Computed values

* AlC3Nb4 MAX phase, +1.5% uniaxial strain along [1-100]: DFT (PBEsol) calculated energy band gap 0.00 eV [experiment: unstrained AlC3Nb4 (Ti4AlN3 type, P63/mmc): band gap = 0 eV (metallic, no gap)]
* CaCoO2 [P4/mmm], +1% uniaxial strain along [100]: PW91 net magnetic moment μ 0.47 μB per atom
* Ca3O9Sn2Zr [Cmmm, orthorhombic]: DFT (PBEsol) (remark: doubtful) reciprocal of the direction-averaged inverse hole effective mass 1.171 m0
* ordered Mg0.25Zn0.75O [Cm, monoclinic]: HSEsol calculated energy band gap 2.94 eV [experiment: Mg0.25Zn0.75O (alloy, wurtzite, P63mc): band gap = 3.8 eV (film, 300 K, optical absorption)]